Computed values

Formula & Space group & System & Method & Remark & Result & experiment \\
\hline
MnNi15 & Pm-3m & on the lattice of MnFe15 & r²SCAN & - & N(E) within ~0.4 eV of E$_{F}$ 1.491 states/eV per atom; spin polarization P close to the Fermi level -74.42 % & - \\
In$_{12}$C$_{2}$P$_{3}$N & No. 1 & (001)-plane biaxial strain: -1.2% & HSE03 & - & N(E) within ~0.4 eV of E$_{F}$ 0.228 states/eV per atom & - \\
L12 Ni$_{3}$Al & - & - & r²SCAN & - & N(E) within ~0.4 eV of E$_{F}$ 0.621 states/eV per atom; spin polarization P close to the Fermi level -50.46 %; highest spin moment of any atom 0.327 Bohr magnetons & ordered moment 0.075 μB (cubic Cu3Au type (L1_2), for Ni, magnetisation) \\
W$_{2}$Cu$_{5}$Pt$_{7}$Ni$_{2}$ & No. 121 & - & MS1 & - & N(E) within ~0.4 eV of E$_{F}$ 0.704 states/eV per atom & - \\
Nb$_{6}$C$_{5}$N & No. 162 & biaxially strained by -1.5% in the (0001) plane, cell otherwise fixed & GGA-PBEsol & - & N(E) within ~0.4 eV of E$_{F}$ 0.424 states/eV per atom; strain-induced change in total energy 12.44 meV/atom; average in-plane stress (tensile positive) -12.02 GPa & - \\
AlGa3Sn4Te4 & Pm & - & r2SCAN+rVV10+SOC & - & N(E) within ~0.4 eV of E$_{F}$ 0.096 states/eV per atom & - \\
In5Ga3P8 & C2/m & - & BEEF-vdW & doubtful & N(E) within ~0.4 eV of E$_{F}$ 0.455 states/eV per atom & - \\
SrPd$_{4}$O$_{8}$ & No. 166 & - & v2-sregTM & - & N(E) within ~0.4 eV of E$_{F}$ 0.778 states/eV per atom & - \\
Mn$_{5}$HgSe$_{3}$Te$_{3}$ & No. 156 & - & GGA-PBEsol & - & N(E) within ~0.4 eV of E$_{F}$ 0.589 states/eV per atom; spin polarization P close to the Fermi level -70.76 %; highest spin moment of any atom 4.334 Bohr magnetons & - \\
Fe$_{3}$Cu & No. 194 & - & r2SCAN+rVV10 & - & N(E) within ~0.4 eV of E$_{F}$ 0.869 states/eV per atom; spin polarization P close to the Fermi level -68.58 %; highest spin moment of any atom 2.875 Bohr magnetons & - \\
Ru$_{2}$Co$_{3}$Ni & No. 6 & - & r²SCAN & - & N(E) within ~0.4 eV of E$_{F}$ 1.033 states/eV per atom; spin polarization P close to the Fermi level -27.45 %; highest spin moment of any atom 1.935 Bohr magnetons & - \\
Ru$_{3}$Ag$_{2}$Ni$_{7}$ & No. 156 & - & r²SCAN & - & N(E) within ~0.4 eV of E$_{F}$ 1.184 states/eV per atom; spin polarization P close to the Fermi level -37.23 %; highest spin moment of any atom 0.813 Bohr magnetons & - \\
RuBi$_{2}$O$_{6}$ & No. 12 & (100)-plane biaxial strain: -0.8% & GGA-PBEsol & - & N(E) within ~0.4 eV of E$_{F}$ 0.328 states/eV per atom; strain-induced change in total energy 1.495 meV/atom; average in-plane stress (tensile positive) -2.039 GPa & - \\
Ca$_{7}$Bi$_{3}$O$_{2}$ & No. 139 & (001)-plane biaxial strain: +1.6% & GGA-PBEsol & - & N(E) within ~0.4 eV of E$_{F}$ 0.471 states/eV per atom; strain-induced change in total energy 2.529 meV/atom; average in-plane stress (tensile positive) 0.983 GPa & - \\
Cr$_{5}$Al$_{2}$CN$_{2}$ & No. 166 & NSP calculation & GAM & - & N(E) within ~0.4 eV of E$_{F}$ 1.109 states/eV per atom & - \\
Ni$_{8}$AuInSn$_{2}$ & No. 156 & pressurized to 16 GPa & r2SCAN+SOC & - & N(E) within ~0.4 eV of E$_{F}$ 0.696 states/eV per atom & - \\
In$_{4}$Sn$_{4}$Bi$_{3}$Sb & No. 215 & - & AM05 & doubtful & N(E) within ~0.4 eV of E$_{F}$ 0.316 states/eV per atom & - \\
PdPt$_{3}$Si$_{4}$ & No. 2 & - & HISS+SOC & - & N(E) within ~0.4 eV of E$_{F}$ 0.195 states/eV per atom & - \\
Hf$_{2}$Zr$_{3}$Se$_{4}$Te$_{6}$ & No. 8 & - & MGGAC & - & N(E) within ~0.4 eV of E$_{F}$ 0.154 states/eV per atom & - \\
Pt$_{3}$CuNiAl$_{3}$ & No. 107 & - & GGA-PBEsol & - & N(E) within ~0.4 eV of E$_{F}$ 0.457 states/eV per atom & - \\
TaNi & Pmma & - & HSEsol+SOC & - & N(E) within ~0.4 eV of E$_{F}$ 0.645 states/eV per atom & - \\
HfZr6N7 & R-3m & - & r²SCAN & - & N(E) within ~0.4 eV of E$_{F}$ 0.323 states/eV per atom & - \\
WMo$_{2}$CrC$_{4}$ & No. 44 & ordered Imm2 structure with 44% unlike-atom pairs & optB88-vdW & - & N(E) within ~0.4 eV of E$_{F}$ 0.269 states/eV per atom & - \\
HfZrTi2Ni4Si4 & Cm & +0.8% uniaxial strain along [100] & v2-sregTM & - & N(E) within ~0.4 eV of E$_{F}$ 0.644 states/eV per atom & - \\
Ni$_{2}$Pd$_{4}$Cu$_{3}$Al$_{3}$ & No. 156 & - & r²SCAN & - & N(E) within ~0.4 eV of E$_{F}$ 0.481 states/eV per atom & - \\
Fe$_{3}$B & No. 121 & (100)-plane biaxial strain: -3.6% & DFT-LDA & - & N(E) within ~0.4 eV of E$_{F}$ 1.204 states/eV per atom; spin polarization P close to the Fermi level 7.46 %; highest spin moment of any atom 1.392 Bohr magnetons & - \\
TaTiW$_{2}$ & No. 131 & - & TPSS & - & N(E) within ~0.4 eV of E$_{F}$ 1.175 states/eV per atom & - \\
Ni$_{2}$Pd$_{4}$Au$_{3}$In$_{3}$ & No. 156 & - & vdW-DF-C09 & - & N(E) within ~0.4 eV of E$_{F}$ 0.610 states/eV per atom & - \\
B$_{2}$Al$_{5}$As$_{4}$Bi$_{3}$ & No. 160 & with the lattice vectors of B$_{2}$Al$_{5}$As$_{4}$Sb$_{3}$ & GGA-PBEsol & - & N(E) within ~0.4 eV of E$_{F}$ 0.153 states/eV per atom & - \\
HfMoZr$_{4}$N$_{6}$ & No. 6 & uniaxially strained by +1.2% along [001] & HSE & - & N(E) within ~0.4 eV of E$_{F}$ 0.249 states/eV per atom & - \\
Gd$_{2}$Ni$_{8}$AlGe & No. 71 & - & r²SCAN & - & N(E) within ~0.4 eV of E$_{F}$ 0.616 states/eV per atom; spin polarization P close to the Fermi level 7.29 %; highest spin moment of any atom 7.084 Bohr magnetons & - \\
MnIr$_{3}$O$_{8}$ & No. 166 & +2% axial strain along [11-20] at fixed cross-section & DFT-LDA & - & N(E) within ~0.4 eV of E$_{F}$ 0.692 states/eV per atom; spin polarization P close to the Fermi level -0.05 %; highest spin moment of any atom 2.848 Bohr magnetons & - \\